With rev-vdW-DF2, we obtain for SrCuTeF [P4/nmm, #129] a calculated band gap E_g of 1.48 eV.
Calculations on Li₂ZnSiS₄ [I4̄2m, #121] with PBEsol yield a hole effective mass (harmonic mean over directions) of 1.160 m₀, an isotropic shear modulus μ (Hill approximation) of 21.33 GPa, an aggregate Young's modulus Y (VRH) of 56.11 GPa, a stiffness matrix element C11 of 74.60 GPa and a stiffness matrix element C12 of 51.27 GPa.
Calculations on Ba₂AuAs [R3̄m, #166] (on the lattice of Ba2AuP) with GW (G₀W₀@r2SCAN) yield a calculated band gap E_g of 0.97 eV.
With r2SCAN, we obtain for Si₂CN₄ [Aea2, #41] (+2.25% shear strain between [001] and [100]) a strain energy per atom of 1.852 meV atom⁻¹ and a shear stress component of 2.002 GPa.
Calculations on In₃Sn [Pm3̄m, #221] with PBEsol (remark: without LO-TO splitting) yield a highest Γ-point phonon frequency of 107 cm^-1.
Calculations on LuScCu2O2Se2 [P4mm] with HSE06 yield a wavenumber of the lowest-lying optical phonon at the Brillouin zone centre (negative if imaginary) of 38.68 cm^-1.
Calculations on Cu2GaBTe4 [I-4] with SCAN (remark: doubtful: it includes the strain energy of another functional's geometry) yield an E_form of -0.08 eV atom⁻¹.
Calculations on B₃N₂As [I4̄m2, #119] with HSE06 yield a calculated smallest valence-to-conduction band gap at the same k-point of 2.001 eV.
Calculations on Ca3Zn5S7Se [P3m1] with PBEsol (remark: without LO-TO splitting) yield a highest Γ-point phonon frequency of 384 cm^-1.
Calculations on ordered Si₀.₃Ge₀.₇ [R3m, #160] (-1% biaxial strain in the (0001) plane) with r2SCAN yield a wavenumber of the lowest-lying optical phonon at the Brillouin zone centre (negative if imaginary) of 52.08 cm^-1.
With SevenNet-l3i5 (machine-learned potential), we obtain for half-Heusler YPdSb (-2.4% biaxial strain in the (001) plane) an atomic volume of 23.6 Å³ per atom.
Calculations on ordered Sn₀.₂₅Ge₀.₅Si₀.₂₅Te₂ [P4̄, #81] with r2SCAN (remark: doubtful: it relaxed to a cell whose proportions differ from the given one's by over 8%) yield a θ_D from elastic constants of 132.1 K.
With GAM, we obtain for LaMgZn₂Al₂ [P3̄m1, #164] (remark: doubtful: it relaxed to a cell whose proportions differ from the given one's by over 8%) an E_form of -0.05 eV atom⁻¹.
With HSE06, we obtain for ScYN₂ [Pmmm, #47] a calculated smallest valence-to-conduction band gap at the same k-point of 1.009 eV.
With RPA@r2SCAN, we obtain for AgAuO₂ [Cmcm, #63] an E_form of 0.02 eV atom⁻¹.
With PET-OMat-S (machine-learned potential), we obtain for ordered PbSnS₁.₅Se₀.₅ [Pm, #6] an atomic volume of 27.0 Å³ per atom.
With r2SCAN+D3(BJ), we obtain for CdI2-type SiS2 [P-3m1] (-0.5% uniaxial strain along [11-20]) a wavenumber of the lowest-lying optical phonon at the Brillouin zone centre (negative if imaginary) of 241.3 cm^-1.
With PBEsol, we obtain for CdC₂N₂Se₂ [C2/c, #15] an average high-frequency dielectric constant of 4.293 and a n_∞ (orientational average) of 2.072.
With PBEsol, we obtain for ScZrN [P6̄m2, #187] a stiffness matrix element C33 of 226.9 GPa, a stiffness matrix element C44 of 35.66 GPa, a Poisson's ratio (Hill) of 0.271, a longitudinal sound speed in the polycrystalline material of 6.373 km s⁻¹, a polycrystalline transverse sound velocity of 3.572 km s⁻¹ and a θ_D from elastic constants of 475.2 K.
Calculations on AlB₃N₄ [P4̄m2, #115] with PBEsol yield a calculated smallest valence-to-conduction band gap at the same k-point of 3.308 eV.
Calculations on B3As2Sb [P3m1] (-0.75% biaxial strain in the (10-10) plane) with r2SCAN yield a c-axis length of 8.522 Å, a density ρ of 5.607 g/cm3, an average nearest-neighbor distance ⟨d_NN⟩ of 2.084 Å, a shortest As–neighbor distance in the first coordination shell of 2.041 Å, a longest As–X distance (X = first-shell neighbor) of 2.130 Å and a lattice strain perpendicular to the (101̄0) planes of 0.242 %.
Calculations on YSc₅N₆ [P3̄m1, #164] with PBEsol yield an atomic volume of 11.7 Å³ per atom.
With SG4, we obtain for CaBi2ZrO6 [R-3] a hole effective mass (harmonic mean over directions) of 1.422 m₀, an isotropic shear modulus μ (Hill approximation) of 48.17 GPa, an aggregate Young's modulus Y (VRH) of 121.4 GPa, a stiffness matrix element C11 of 168.9 GPa and a stiffness matrix element C12 of 75.42 GPa.
With M08-SO, we obtain for CoSr₂I₆ [C2/m, #12] a max. atomic spin moment m_s of 2.677 μ_B.
With RPA@r2SCAN, we obtain for CrNi₂Ag [P4/mmm, #123] an E_form of 0.17 eV atom⁻¹.
Calculations on BaTe [Pm3̄m, #221] with r2SCAN yield an atomic volume of 38.2 Å³ per atom. In the lab, BaTe (Fm-3m) shows a volume of 42.62 Å³/atom (diffraction).
With HSE06+BSE, we obtain for SiC [P4₂/mnm, #136] (-0.8% biaxial strain in the (001) plane) a BSE refractive index at 589 nm of 2.661. Experimentally, unstrained SiC (phase not stated) has a refractive index of 2.68 (average).
Calculations on PtCu [Cmcm, #63] with PBEsol yield an electron-phonon coupling constant λ of 0.274 and an electron mean free path λ (300 K) of 10.03 nm.
Calculations on CaV₂O₆ [C2/m, #12] with GAM yield an atomic volume of 15.3 Å³ per atom.
Calculations on HfV₄W [F4̄3m, #216] (on the lattice of TiV4W) with r2SCAN yield a calculated band gap E_g of 0.00 eV.
Calculations on K₂TlInCl₈ [I4̄, #82] (at 2 GPa) with DD-r2SCANH yield a calculated band gap E_g of 5.71 eV.
With r2SCAN, we obtain for Ga₂Al₂N₃As [Pm, #6] an atomic volume of 13.2 Å³ per atom.